Simulation summary

Formula; Space group; Case; experimental value; Method; Remark; Result
trigonal Co2AgAl; #156; +2% strain along [1-100], no Poisson relaxation; -; PBEsol; -; "mean density of states in a window of roughly ±0.2 eV centred on EF 0.793 states/eV per atom; mean carrier speed at the Fermi energy 2.926 10⁵ m/s; spin polarization around the Fermi energy -47.65 %; max. atomic spin moment ms 1.848 Bohr magnetons; strain energy 3.456 meV per atom; uniaxial stress (tension positive) 4.333 GPa"
orthorhombic MgCu2O3; #59; -; a = 4, b = 9.35, c = 3.19 Å (diffraction, on the paper's own axes); r2SCAN; -; "length of lattice vector a 4.021 Å; cell length b 9.351 Å; unit cell dimension c 3.179 Å; density ρ 5.540 g/cc; average distance from Mg to its 6 nearest neighbors 2.107 Å"
Co2PtPd; P4/mmm; -; -; r2SCAN; -; computed bandgap 0.00 eV
Ag5Zn; P-6m2; -; -; mBEEF; -; volume 17.0 Å³ per atom
orthorhombic ScZnGaSi; #47; -; -; PBEsol; -; E_f -0.46 eV/atom
tetragonal Zn2SnPbSb4; #82; P = 3 GPa; -; PBEsol; -; volume 29.9 Å³ per atom
trigonal In4PAsSb2; #156; -; -; PET-OMat-S (machine-learned potential); -; bulk elastic modulus 42 GPa
trigonal ordered Sn0.5Ge0.5; #164; -; -; LDA; -; "mean density of states in a window of roughly ±0.2 eV centred on EF 0.232 states/eV per atom; mean carrier speed at the Fermi energy 4.645 10⁵ m/s"
tetragonal Mg5CdPt4Au2; #139; P = 5 GPa; -; OFR2; -; mean density of states in a window of roughly ±0.4 eV centred on EF 0.238 states/eV per atom
monoclinic InGa3AsSb3; #8; P = 6 GPa; -; HSE06; -; mean density of states in a window of roughly ±0.2 eV centred on EF 0.323 states/eV per atom
orthorhombic Ti2RuSi2; #71; -; -; LDA; -; volume 14.2 Å³ per atom
hexagonal InPbSb; #186; -; -; LDA; doubtful; mean density of states in a window of roughly ±0.2 eV centred on EF 0.371 states/eV per atom